DFT results

Calculations on trigonal zirconium tungsten carbide (ZrWC) in P3m1 (ε_biax = -0.75% in the (11-20) plane) with PBE yield a mean atomic volume of 14.3 A^3/atom.
With PET-OMat-S (machine-learned potential), we obtain for trigonal Nb2Zr4C3N3 in P-3m1 (P-3m1 atomic arrangement with 17% mixed pairs) a mean atomic volume of 12.1 A^3/atom.
With PET-OMat-S (machine-learned potential), we obtain for trigonal ordered Sn0.125Si0.875 in P3m1 a mean atomic volume of 22.1 A^3/atom.
Calculations on tetragonal SbMoN in P4/nmm with MACE-MPA-0 (machine-learned potential) yield a mean atomic volume of 17.3 A^3/atom.
With WC, we obtain for trigonal ordered GaAs0.5Sb0.5 in P3m1 a mean atomic volume of 26.2 A^3/atom.
Calculations on Cd3Zn2Se5 in R3m with Stillinger-Weber (force field) yield a mean atomic volume of 25.6 A^3/atom.
Calculations on trigonal B2NSb in P3m1 with r²SCAN yield a mean atomic volume of 12.1 A^3/atom.
Calculations on hexagonal vanadium indium carbide (V2InC) in P63/mmc (-1.5% uniaxial strain parallel to [1-100]) with MACE-MPA-0 (machine-learned potential) yield a mean atomic volume of 13.4 A^3/atom.
With LDA, we obtain for CdCl2-type CoCl2 in R-3m a mean atomic volume of 18.3 A^3/atom. Experiment gives it a volume of 21.09 Å³/atom (diffraction).
Calculations on trigonal ordered SnS0.75SeTe0.25 in P3m1 (-1.5% uniaxial strain parallel to [0001]) with r²SCAN+D3(BJ) yield a mean atomic volume of 25.4 A^3/atom.
With PBEsol, we obtain for CoNi3Ge2Si2 in Pm a mean atomic volume of 12.4 A^3/atom.
Calculations on monoclinic indium copper oxide (In3Cu5O4) in Pm (at 4 GPa) with PBE yield a mean atomic volume of 14.9 A^3/atom.
With PBE+D3(BJ), we obtain for Ti2Pt3Se10 in P-3m1 (+2.4% biaxial strain in the (0001) plane) a mean atomic volume of 21.0 A^3/atom.
Calculations on monoclinic ordered InAs0.25P0.75 in Cc with GFN1-xTB (tight binding) yield a mean atomic volume of 26.9 A^3/atom.
Calculations on monoclinic ordered Ge0.5SiSn0.5C in Cm with PET-OMat-S (machine-learned potential) yield a mean atomic volume of 15.4 A^3/atom.
With GFN1-xTB (tight binding), we obtain for monoclinic Si4C in Cm a mean atomic volume of 17.4 A^3/atom.
With PBE, we obtain for monoclinic Mn-Ga-Al compound Mn3Ga2Al10 in Cm a mean atomic volume of 14.6 A^3/atom.
Calculations on WN in P63/mmc with SevenNet-0 (machine-learned potential) yield a mean atomic volume of 10.3 A^3/atom. In the lab, WN (P-6m2) shows a volume of 10.23 Å³/atom (diffraction).
Calculations on rhombohedral HgSc2S2Te2 in R3m with LDA yield a mean atomic volume of 27.2 A^3/atom.
Calculations on monoclinic SnCO4 in Cc (ε_biax = -1% in the (001) plane) with PET-MAD-S 1.6+D3(BJ) (machine-learned potential) yield a mean atomic volume of 11.6 A^3/atom.
Calculations on Na4GeCS6 in Cm with PET-MAD-S 1.6 (machine-learned potential) yield a mean atomic volume of 22.9 A^3/atom.
Calculations on cubic cesium hexaiodostannate in Fm-3m (-2% uniaxial strain parallel to [111]) with PET-OMat-S (machine-learned potential) yield a mean atomic volume of 48.4 A^3/atom. Experiment gives unstrained Cs2SnI6 (Fm-3m) a volume of 43.67 Å³/atom (293 K, diffraction).
With PET-OMAD-S (machine-learned potential), we obtain for tetragonal Cd2RbAsSe in I-4m2 a mean atomic volume of 33.1 A^3/atom.
Calculations on monoclinic GeSi2N4 in P21/m (+1% uniaxial strain parallel to [010]) with GFN1-xTB (tight binding) yield a mean atomic volume of 11.9 A^3/atom.